{"formula": "RhVGe", "sg": "F-43m, #216", "xc": "r2SCAN+rVV10", "cell volume per atom [Å³ per atom]": 15.8}
{"formula": "ordered BeTe0.8Se0.2", "sg": "R3m, #160", "case": "temperature: 300", "xc": "Boltzmann equation in PET-MAD, on a structure that the potential relaxed and DFT didn't", "coherence (tunnelling) conductivity normalised to total κ_L at 300 K (BTE, MLIP force constants) [%]": 0.47, "fraction of the scattering of heat-carrying phonons arising from four-phonon (4ph) processes at 300 K in a Boltzmann transport calculation with a machine learning interatomic potential (MLIP) [%]": 9.2, "thermal-conductivity-weighted median phonon mean free path at 300 K from the BTE with a machine-learning interatomic potential [nm]": 132.2, "BTE-calculated a-axis lattice thermal conductivity κ_L at T = 300 K using a machine learning potential (MLP) [W/m·K]": 46.65, "lattice thermal conductivity κ_b at 300 K from BTE calculations with an ML potential [W/m·K]": 46.65, "MLIP-based BTE lattice thermal conductivity along c at 300 K [W/m·K]": 33.48}
{"formula": "ordered Mg0.5Zn0.5Br2", "sg": "I41cd, #110", "xc": "DFT (r2SCAN)", "K_0 [GPa]": 6}
{"formula": "C12H11BNF3", "sg": "P1, #1", "xc": "r2SCAN+rVV10", "ρ [g/cm^3]": 1.42, "energy above the convex hull of competing phases [meV/atom]": 439, "cohesive energy E_c [eV/atom]": 4.90}
{"formula": "VRbCs2Te4", "sg": "Pnma, #62", "xc": "r2SCAN+rVV10", "ρ [g/cm^3]": 4.41, "energy above the convex hull of competing phases [meV/atom]": 10, "cohesive energy E_c [eV/atom]": 3.13}
{"formula": "Cd3SrO4", "sg": "R-3c, #167", "xc": "PBE0", "theoretical minimum direct band gap [eV]": 1.69, "ρ [g/cm^3]": 7.25, "energy above the convex hull of competing phases [meV/atom]": 41}
{"formula": "TaPdPt2", "sg": "Pmmn", "xc": "anisotropic Eliashberg theory in r2SCAN", "Tc within anisotropic Migdal-Eliashberg theory at the r2SCAN level [K]": 0.0}
{"formula": "MgCo2As2O8", "sg": "C2/m, #12", "xc": "r2SCAN+U", "cell volume per atom [Å³ per atom]": 10.8}
{"formula": "Co2AlGe", "sg": "Fm-3m", "xc": "DFT (r2SCAN)", "net magnetic moment μ [Bohr magnetons per atom]": 0.34}
{"formula": "MgB2O4", "sg": "R-3", "xc": "DFT (r2SCAN)", "ρ [g/cm^3]": 3.12, "energy above the convex hull of competing phases [meV/atom]": 99, "cohesive energy E_c [eV/atom]": 6.30}
{"formula": "ordered Ga2Te1.75Se1.25", "sg": "P1, #1", "xc": "r2SCAN+rVV10", "ρ [g/cm^3]": 5.43, "energy above the convex hull of competing phases [meV/atom]": 22, "cohesive energy E_c [eV/atom]": 3.26}
{"formula": "V4Nb2O9", "sg": "P-3c1, #165", "xc": "r2SCAN+U", "ρ [g/cm^3]": 5.34, "energy above the convex hull of competing phases [meV/atom]": -8}
{"formula": "pyrite-type palladium disulfide", "xc": "DFT (r2SCAN)", "cell volume per atom [Å³ per atom]": 17.4, "measured": "PdS2 (Pbca): volume = 18.99 Å³/atom (diffraction)"}
{"formula": "ZrRu2Ge", "sg": "Fm-3m, #225", "xc": "r2SCAN+rVV10", "G-modulus [GPa]": 110, "Young's modulus E [GPa]": 284}
{"formula": "Bi3Sb", "sg": "R3m", "xc": "r2SCAN, with independent particles", "k_film(193 nm)": 1.41, "index of refraction of the film at 193 nm": 0.98}
{"formula": "GaCsTe2", "sg": "I4/mcm, #140", "xc": "r2SCAN+rVV10", "formation enthalpy [eV/atom]": -0.86}